Ba₂Mg₄NiPt intermetallic (Pm) by PBEsol → density 5.145 g/cm³, mean distance to the nearest neighbour 2.829 Å, lattice constant a 8.674 Å, lattice constant b 8.131 Å, lattice constant c 8.675 Å, β of the conventional cell 98.02 °
Mg₅B₃O₉F (Cm) by r2SCAN → density 3.020 g/cm³, mean distance to the nearest neighbour 1.583 Å, lattice constant a 7.473 Å, lattice constant b 15.48 Å, lattice constant c 3.051 Å, β of the conventional cell 99.14 ° [expt.: Mg5B3O9F (Pna21): density = 3.12 g/cm³]
C15 PuNi2 (Fd-3m) by PBEsol → density 14.08 g/cm³, mean distance to the nearest neighbour 2.612 Å, lattice constant a 6.987 Å, mean distance from the Ni site to its 6 nearest neighbours 2.470 Å [expt.: density = 13.1 g/cm³ (Cu2Mg type, X-ray), a = 7.141 Å (X-ray diffraction)]
TlInMnSnI₆ (R3) by HSE06 → density 5.006 g/cm³, mean distance to the nearest neighbour 3.068 Å, lattice constant a 8.375 Å, lattice constant c 20.55 Å, mean distance from the In site to its 6 nearest neighbours 3.527 Å
SnPb₄S₃Se₂ (I4/mmm) by HSE06 → density 7.291 g/cm³, mean distance to the nearest neighbour 2.950 Å, lattice constant a 4.266 Å, lattice constant c 30.08 Å, mean distance from the Sn site to its 2 nearest neighbours 2.898 Å
GaAl₂As₃ (gallium aluminum arsenide) (P3m1) by r2SCAN → density 4.224 g/cm³, mean distance to the nearest neighbour 2.455 Å, lattice constant a 4.012 Å, lattice constant c 19.65 Å, mean distance from the As site to its 4 nearest neighbours 2.457 Å
β-HgS by r²SCAN+D3(BJ) (remark: doubtful) → density 7.496 g/cm³ [expt.: density = 7.73 g/cm³ (cubic, black, 293 K)]
YbPd3B (Pm-3m) by PBEsol → density 11.25 g/cm³